| Compound | Symmetry | Case | measured | Theory | Remark | Result |
|---|---|---|---|---|---|---|
| orthorhombic MoRhAg | Imm2 | - | - | HSE06 | - | E_f 0.24 eV/atom |
| monoclinic CrAgSe4 | P2/m | - | - | PBEsol | - | V/N 21.1 Å³ per atom |
| HgZn5Se2Te4 | P3m1 | - | - | LDA | - | E_f -0.42 eV/atom |
| orthorhombic InGa5PSb5 | Pmm2 | - | - | PBEsol | - | lowest Γ-point phonon frequency excluding acoustic modes (imaginary reported as negative) 33.30 1/cm; κl,avg (300 K) 8.944 W m-1 K-1; directionally averaged lattice thermal conductivity at room temperature without isotope scattering 9.047 W m-1 K-1 |
| rhombohedral In2Ga2PSb3 | R3m | - | - | PBEsol | - | elastic-constant Debye temperature TD 239.4 K |
| monoclinic SrC2 | C2/m | - | - | HSEsol | - | theoretical energy gap 3.61 eV |
| orthorhombic HfZr2CN2 | Immm | - | - | PBEsol | - | E_f -1.65 eV/atom |
| wurtsalt ZnZrN2 | P3m1 | - | - | r2SCAN | - | lattice constant a 3.279 Å; c-axis lattice parameter 5.275 Å; density 6.242 g/cm^3; mean nearest-neighbour distance 2.035 Å; avg. distance from Zr to its 6 NNs 2.231 Å |
| cubic Hf3SiO8 | P-43m | - | - | HSE06 | - | theoretical direct band gap 6.072 eV |
| triclinic Be2Zn3CdSe3STe2 | P1 | - | - | PET-MAD-S 1.6+D3(BJ) (machine-learned potential) | - | E_f -0.74 eV/atom |
| cubic AlB3N4 | P-43m | +3% uniaxial deformation along [111] | - | PET-OMAD-S (machine-learned potential) | - | κl,avg (300 K) 101.9 W m-1 K-1; lattice contribution to the thermal conductivity normal to the c axis at room temperature 108.6 W m-1 K-1; κL,c(300 K) 88.60 W m-1 K-1; directionally averaged lattice thermal conductivity at room temperature without isotope scattering 106.7 W m-1 K-1 |
| tetragonal Ni2CuAl | P4/mmm | - | - | SevenNet-l3i5 (machine-learned potential) | without LO-TO splitting | highest Γ-point phonon frequency 317 1/cm |
| orthorhombic ZnPt2In | Pmm2 | - | - | BLYP | - | density of electronic states g(E) within roughly 0.2 eV on either side of the Fermi level 0.292 states/eV per atom; mean Fermi velocity ⟨vF⟩ 10.43 10⁵ m/s |
| monteponite (CdO) | - | - | band gap = 0.84 eV (rocksalt, 300 K, indirect) | vdW-DF3-opt1 | - | theoretical energy gap 0.00 eV |
| cubic AlN | F-43m | +4.5% uniaxial deformation along [001] | AlN (F-43m): smallest direct gap = 5.93 eV (film, spectroscopic ellipsometry) | PBEsol+D3(BJ) | - | theoretical direct band gap 3.942 eV |
| Ca2PtSe | R-3m | - | - | PET-OMat-S+D3(BJ) (machine-learned potential) | - | V/N 24.7 Å³ per atom |